DFT results

Compound, Space group, Case, Functional, Remark, Result, experiment
K3RbCr2O8, P-3m1, -, hybrid DFT (HSE06), doubtful, calculated band gap 4.4 eV, -
Mg4SnGeSi2N8, P1, uniaxial strain ε = +0.75% along [100], DFT (PBE), -, elastic strain energy 0.420 meV/atom; uniaxial tensile stress (negative in compression) 1.636 GPa, -
Nb2CN, R-3m, +3.6% biaxial strain parallel to (0001), DFT (PBE), -, DOS within ~0.2 eV of EF 0.448 states/eV per atom, -
InGaSeTe, P-3m1, -1% biaxial strain parallel to (0001), B3LYP, -, "calculated direct gap Eg,dir 1.079 eV", -
HoAs, Fm-3m, +1.5% biaxial strain parallel to (110), PET-OMat-S (machine-learned potential), not the ground state, atomic volume 25 Å³/atom, unstrained HoAs (Fm-3m): volume = 24.02 Å³/atom (diffraction)
CoSnO3, R-3, -, DFT (PBEsol), not the ground state, atomic volume 11 Å³/atom, -
LiIrIn2, Fm-3m, -, vdW-DF, -, c44 55.45 GPa; Poisson's ratio (Voigt–Reuss–Hill average) 0.345; polycrystalline longitudinal sound velocity 3.662 km/s; polycrystalline transverse sound velocity 1.782 km/s; Debye temperature (elastic) 225.8 K, -
PI3, P63, -, rev-vdW-DF2, -, atomic volume 39 Å³/atom, -